Computed values

formula, space group, system, experiment, theory, remark, result
Mg2HgZnS4, P3m1, at 1 gigapascals, -, HSE06 hybrid DFT, -, theoretical VBM–CBM gap 2.18 eV
CsK3Se2, P-4m2, -, -, DFT (PBEsol), -, directionally averaged long-wavelength refractive index 1.863
Sr2CdO3, I4/mmm, -, -, HSE06+BSE, -, real part of the complex refractive index at 589 nm with excitonic effects 2.262
MgAs2O6, P-31m, uniaxial [11-20] strain of -0.8%, -, DFT-LDA, -, volume per atom 10.0 Å^3/atom
Ba2BiInS5, Cmc21, -, "volume 27.36 Å³/atom (293 K, diffraction)", DFT (PBEsol), -, volume per atom 26.5 Å^3/atom
CsH2N, Cm, +2% (100) biaxial strain, -, HSE06 hybrid DFT, -, volume per atom 20.0 Å^3/atom
ScRuPtSn, I-4m2, -, -, r2SCAN meta-GGA, -, resistivity–mean free path product in the basal plane 67.78 10⁻¹⁶ Ω m²; ρλ figure of merit for c-axis transport 6.361 10⁻¹⁶ Ω m²
Cd2Be2S3Se, Pmm2, -, -, r2SCAN meta-GGA, -, volumetric mass density 4.320 g/cm^3; nearest-neighbor distance averaged over all atoms 2.271 Å; unit-cell parameter a 3.743 Å; b-axis lattice constant 3.782 Å; lattice parameter c 11.35 Å; mean Be-site bond distance (CN = 4) 2.197 Å
V2Ni2GeSi, P4mm, -, -, DFT (PBEsol), -, density of states N(E) averaged over approximately E_F ± 0.2 eV 0.978 states/eV per atom; Voigt–Reuss–Hill shear modulus 76.03 GPa; E_Hill 202.4 GPa; elastic stiffness coefficient c11 257.7 GPa; elastic stiffness coefficient c12 177.3 GPa; elastic stiffness coefficient c13 153.6 GPa
Li2CdSnS4, I-42m, -, "Li2CdSnS4 (Pmn21): band gap 3.26 eV (powder, diffuse reflectance)", RS-DDH, -, theoretical VBM–CBM gap 3.44 eV
Ba2CdTeO6, R-3, +2.4% (0001) biaxial strain, "unstrained Ba2CdTeO6 (I4/m): band gap 3.3 eV (powder, diffuse reflectance)", WC, -, theoretical smallest valence-to-conduction band gap at the same k-point 1.104 eV
MgZn4SSe4, R3m, -, -, AM05, doubtful: it includes the strain energy of another functional's geometry, ΔH_f -0.76 eV atom⁻¹
Pt2Cu3, R-3m, +2.4% biaxial strain in the (0001) plane, -, r2SCAN meta-GGA, -, volume per atom 13.6 Å^3/atom
Cs2KLa3Te3Se3, P1, -, -, PET-MAD-S 1.6 (machine-learned potential), -, shear sound speed (polycrystalline) 1.885 km s⁻¹; Debye temperature from elastic wave velocities 184.7 K
CSi3, Cm, -, -, DFT (PBEsol), -, softest optical mode frequency at q = 0 (negative if unstable) 108.8 1/cm
elemental chlorine, Cmce, at 4 gigapascals, "Cl (Cmce): a = 6.223, b = 4.456, c = 8.178 Å (100 K, diffraction, on the paper's own axes); Cl2 (orthorhombic, Cmce) at ambient pressure: density 2030 kg/m³, or 2.03 g/cm³", HSE06+D3, -, unit-cell parameter a 5.854 Å; b-axis lattice constant 3.942 Å; lattice parameter c 7.878 Å; volumetric mass density 2.590 g/cm^3; nearest-neighbor distance averaged over all atoms 1.969 Å; minimum distance from Cl to its nearest neighbors 1.969 Å
Mg2Zn2STe3, Pmm2, at the lattice parameters of Mg2Cd2STe3, -, PBEsol0+SOC, -, softest optical mode frequency at q = 0 (negative if unstable) 34.79 1/cm
TiAuZn2, F-43m, at the lattice parameters of TiPdZn2, -, r2SCAN meta-GGA, -, nearest-neighbor distance averaged over all atoms 2.660 Å; mean Au-site bond distance (CN = 8) 2.660 Å
CaPtSi2, P63/mmc, -, -, MACE-MPA-0 (machine-learned potential), -, compression modulus 73 GPa
Cu2ZnGeTe4, I-42m, uniaxial [100] strain of +0.75%, -, PET-MAD-S 1.6 (machine-learned potential), -, E(ε) − E(0) 0.185 meV per atom; uniaxial tensile stress (negative in compression) 0.297 GPa
PtPdNi2, Cmmm, -, -, r2SCAN meta-GGA, -, unit-cell parameter a 5.408 Å; b-axis lattice constant 7.160 Å; lattice parameter c 2.695 Å; volumetric mass density 13.33 g/cm^3; nearest-neighbor distance averaged over all atoms 2.617 Å; mean Ni–neighbor distance (12 nearest neighbors) 2.645 Å
ordered W0.375Mo0.625, P4mm, at the lattice parameters of Ta3Mo5, -, HSEsol+SOC, -, theoretical VBM–CBM gap 0.00 eV
TiMoSi, Ima2, -, -, r2SCAN+D3(BJ)+SOC, -, density of states N(E) averaged over approximately E_F ± 0.4 eV 0.699 states/eV per atom; Ti2Si–Mo2Si mixing energy (I4/mcm endmembers as reference) -62.38 meV per atom
Rb3CdH5, I4/mcm, +0.8% (001) biaxial strain, -, DFT (PBEsol), without LO-TO splitting, top zone-centre optical mode 1432 1/cm